Computed values

ZrTiFe2Ir2In2 in P-4m2, no. 115, same cell size and shape as ZrTiFe2Ir2Al2; revTPSS; density of states within about 0.2 eV of the Fermi level: 0.195 states/eV per atom
δ′-Ti2N, biaxially strained by +2.25% in the (110) plane; GFN1-xTB (tight binding); energy relative to the unstrained cell: 10.45 meV/atom; mean in-plane stress, positive in tension: 5.720 GPa
Ba4YBiO8 in Cmmm, no. 65; r2SCAN (remark: doubtful); hole mass (harmonic mean over directions): 3.495 m_e
Au4Ag2Cd3 in C2/m, no. 12, biaxially strained by -1.6% in the (010) plane; MACE-MPA-0 (machine-learned potential); energy relative to the unstrained cell: 3.005 meV/atom; mean in-plane stress, positive in tension: -1.470 GPa
UNiGa5 in P4/mmm, no. 123; PBEsol (remark: not the ground state); net magnetic moment: 0.12 μB per atom
La2Au3Al4Ge in P-4m2, no. 115; r2SCAN; volume: 20.7 Å³ per atom
CsLaSTe in R3m, no. 160, -3.6% (0001) biaxial strain, out-of-plane dimension fixed; r2SCAN; calculated band gap: 1.67 eV
MnP-type PdSi in Pnma, no. 62, at 3 GPa; revTPSS; density of states within about 0.2 eV of the Fermi level: 0.247 states/eV per atom
Nb3Co8Zn in P3m1; HSE06; net magnetic moment: 1.34 μB per atom
Zr2CoNiSi2 in C2/m, no. 12, +0.75% [100] uniaxial strain; HSE06; density of states within about 0.2 eV of the Fermi level: 0.374 states/eV per atom; energy relative to the unstrained cell: 0.706 meV/atom; uniaxial stress, positive in tension: 2.046 GPa
CsCdIrCl6 in P312, no. 149, same cell size and shape as CsMgIrCl6; PBEsol; shear modulus (Hill average): 6.89 GPa; Young's modulus (Hill average): 18.89 GPa; elastic constant C11: 37.82 GPa; elastic constant C12: 22.29 GPa; elastic constant C13: 17.28 GPa
Nb6AgHg3 in Amm2; PET-OMat-S (machine-learned potential); shear modulus (Hill average): 33.54 GPa; Young's modulus (Hill average): 91.45 GPa; Poisson's ratio (Hill average): 0.363; longitudinal speed of sound in a polycrystal: 3.791 km/s; transverse speed of sound in a polycrystal: 1.756 km/s; elastic Debye temperature: 219.4 K
Pd2Pb in P6_3/mmc, no. 194, biaxially strained by +1% in the (0001) plane; EAM (force field); energy relative to the unstrained cell: 2.259 meV/atom; mean in-plane stress, positive in tension: 1.822 GPa
Ag3Rh3Ir6Al4 in Cm, no. 8, same cell size and shape as Ag3Rh3Co6Al4; vdW-DF2; density of states within about 0.4 eV of the Fermi level: 0.761 states/eV per atom
Hf2CoMg in F-43m, no. 216; HSE06; net magnetic moment: 0.25 μB per atom
Ga6Al2Se5S3 in P3m1, no. 156; LDA; formation energy: -0.66 eV per atom
Co2Rh3Pt2 in C2/m, no. 12; PET-OMat-S (machine-learned potential); volume: 13.7 Å³ per atom
ZrPd2NiSi4 in Pm, no. 6, biaxially strained by +0.75% in the (100) plane; MACE-MPA-0 (machine-learned potential); energy relative to the unstrained cell: 1.048 meV/atom; mean in-plane stress, positive in tension: 1.518 GPa
Ca2ZrO4 in I4/mmm, no. 139; vdW-DF (remark: without LO-TO splitting); highest zone-center phonon frequency: 615 cm⁻¹
CaSbS3 in R-3, no. 148; LDA (remark: doubtful: it includes the strain energy of another functional's geometry); formation energy: -0.88 eV per atom
PuGe2 in C2/c, no. 15, +2.25% [001] uniaxial strain; PBEsol (remark: doubtful: the cells may differ in a second way, such as a distortion that only some of them made, so their differences needn't come from the stated change); lattice constant a: 5.579 Å; lattice constant b: 5.571 Å; density: 10.48 g/cm³; mean distance to the nearest neighbour: 2.631 Å; shortest distance from Ge to its first shell of neighbours: 2.434 Å; longest distance from Ge to its first shell of neighbours: 2.543 Å [experimental value: unstrained PuGe2 (ThSi2 type, I41/amd): density 10.98 g/cm³ (X-ray)]
ScInN2 in P3m1, -2.4% uniaxial strain along [0001]; HSE06; calculated band gap: 1.80 eV
C12H12Cl12 in P-1, no. 2; rVV10; calculated band gap: 4.12 eV
Li3TaO4 in Pmn2_1, no. 31, at 2.5 GPa; DD-r²SCANH; calculated band gap: 6.91 eV [experimental value: Li3TaO4 (alloy, Fm-3m) at ambient pressure: band gap 4.65 eV]
TaPd in R-3m; r2SCAN; calculated band gap: 0.00 eV
Sr2Ti2Sb2OF2 in I4/mmm, no. 139; r²SCAN+rVV10; volume: 19.4 Å³ per atom
C10H12N2O8S2 in P-1, no. 2, biaxially strained by -1% in the (001) plane; vdW-DF3-opt1; calculated band gap: 3.28 eV
C3H6S in P2_1/c, no. 14; HSE06+D3(BJ); calculated smallest direct gap: 3.036 eV
Ag2ZnSnS4 in P-42c, no. 112; PBEsol; calculated band gap: 0.26 eV
CaIrAl4Si2 in P4/mmm, no. 123, +3.6% [100]/[001] shear strain; r2SCAN; density of states within about 0.2 eV of the Fermi level: 0.186 states/eV per atom; energy relative to the unstrained cell: 4.615 meV/atom; shear stress: 2.273 GPa
CSe2 in Cmce, at 3 GPa; rVV10; volume: 23.4 Å³ per atom
MgO4 in P2/m; LDA (remark: doubtful: it relaxed to a cell whose proportions differ from the given one's by over 8%); lowest optical phonon at the zone centre (negative if imaginary): 92.26 cm⁻¹